Calculated properties

With hybrid DFT (HSE06), we obtain for monoclinic LSO (Lu2SiO5) in #14 a calculated E_g^dir of 6.71 eV. Experiment gives Lu2SiO5 (C2/c) an optical gap of 6.6 eV (8 K).
Calculations on trigonal Li3Ag14IBr18 in #157 with hybrid DFT (HSE06) yield a calculated E_g^dir of 0.78 eV.
Calculations on orthorhombic Cs3MoO5 in #72 with r²SCAN+U yield a calculated E_g^dir of 1.75 eV.
Calculations on monoclinic Cd5Zn(OH)S5Cl in #11 with HSE06+D3 yield a calculated E_g^dir of 2.42 eV, a bandgap calculated with spin–orbit coupling (SOC) of 2.41 eV, a ρ of 4.67 g/cc and a decomposition energy (negative if stable) of 40 meV per atom.
Calculations on triclinic GdHf3Ti7AsO24 in #1 with hybrid DFT (HSE06) yield a calculated E_g^dir of 4.79 eV.
Calculations on orthorhombic CsLaF4 in #62 with hybrid DFT (HSE06) yield a calculated E_g^dir of 8.99 eV.
Calculations on chalcopyrite copper gallium telluride with HSE06+D3 yield a calculated E_g^dir of 1.57 eV, a bandgap calculated with spin–orbit coupling (SOC) of 1.33 eV, a ρ of 6.15 g/cc and a decomposition energy (negative if stable) of -46 meV per atom. As measured, it has a band gap of 1.24 eV (300 K, p-type) and a density of 5.99 g/cm³ (chalcopyrite).
With hybrid DFT (HSE06), we obtain for orthorhombic InClF2 in #20 a calculated E_g^dir of 4.24 eV.
Calculations on cubic Zn3Si7P6 in #217 with hybrid DFT (HSE06) yield a calculated E_g^dir of 1.63 eV.
With hybrid DFT (HSE06), we obtain for tetragonal MgBe4O5 in #82 a calculated E_g^dir of 8.11 eV.
Calculations on cubic TlBaHfTaO6 in #216 with HSEsol yield a calculated E_g^dir of 2.98 eV, a ρ of 9.74 g/cc and a decomposition energy (negative if stable) of 16 meV per atom.
Calculations on hexagonal In3W2Te3Se4 in #174 with hybrid DFT (HSE06) yield a calculated E_g^dir of 1.44 eV and a bandgap calculated with spin–orbit coupling (SOC) of 0.89 eV.
With hybrid DFT (HSE06), we obtain for orthorhombic Sr10As2Se7 in #58 a calculated E_g^dir of 1.64 eV and a bandgap calculated with spin–orbit coupling (SOC) of 1.60 eV.
With HSE06+D3, we obtain for Ga2SeS in P63mc a calculated E_g^dir of 2.18 eV, a bandgap calculated with spin–orbit coupling (SOC) of 1.90 eV, a ρ of 4.67 g/cc and a decomposition energy (negative if stable) of 12 meV per atom.
Calculations on double perovskite Sr2CdTeO6 with hybrid DFT (HSE06) yield a calculated E_g^dir of 3.65 eV. When Sr2CdTeO6 (P21/c) is measured, the band gap is 3.8 eV (powder, diffuse reflectance).
With hybrid DFT (HSE06), we obtain for monoclinic silver chromium thiophosphate (AgCrP2S6) in #13 a calculated E_g^dir of 2.35 eV. Measurements on it find an optical gap of 1.32 eV (300 K, absorption onset from transmission and reflection).